Simulation summary

| compound | symmetry | case | observed | method | remark | V/N [A^3/atom] |
|---|---|---|---|---|---|---|
| TiSi2O6 | #21 | biaxially strained by -1% in the (001) plane | - | DFT-PBEsol | - | 15.7 |
| BaSr2Ge3O9 | P4/mmm | +3% biaxial strain in the (110) plane | - | rigid-ion Morse (force field) | - | 12.0 |
| V2Cd2O7 | #12 | - | V2Cd2O7 (P-1): volume = 12.79 Å³/atom (296 K, diffraction) | DFT-PBEsol | - | 14.1 |
| TmTbNiSb2 | P63mc | - | - | DFT-PBE | - | 23.9 |
| wurtzite CdSe | - | - | volume = 28.05 Å³/atom (diffraction) | SCAN | - | 28.7 |
| ScGe2NbO8 | #82 | +2% [001] uniaxial strain | - | MACE-MPA-0 (machine-learned potential) | - | 10.5 |
| B2 YRh | Pm-3m | - | volume = 19.77 Å³/atom (diffraction) | DFT (r2SCAN) | - | 19.9 |
| BaTaPO2 | P4/mmm | - | - | MACE-MPA-0 (machine-learned potential) | - | 17.6 |
| Ag2La | #74 | - | - | DFT-PBEsol | - | 23.2 |
| GaInSc2N4 | #166 | - | - | DFT-PBE | - | 11.5 |
| ThMn12-type Fe11TiTb | #44 | - | - | DFT-PBE | - | 13.0 |
| ferroelectric orthorhombic HfO2 | - | biaxially strained by -0.75% in the (001) plane | unstrained HfO2 (P21/c): volume = 11.53 Å³/atom (diffraction) | PET-OMAD-S (machine-learned potential) | - | 10.8 |
| cubic perovskite TiPbO3 | - | - | TiPbO3 (P4mm): volume = 12.63 Å³/atom (diffraction) | DFT-PBE | - | 12.6 |
| GeHfO4 | P-3m1 | at 2 GPa | GeHfO4 (I41/a) at ambient pressure: volume = 10.34 Å³/atom (diffraction) | DFT-PBE | doubtful | 25.4 |
| HgCu4Zr4Ge | #65 | biaxially strained by +0.5% in the (010) plane | - | DFT-PBEsol | - | 16.8 |
| delta-SnAu | #194 | - | volume = 22.35 Å³/atom (diffraction) | optB86b-vdW | - | 23.2 |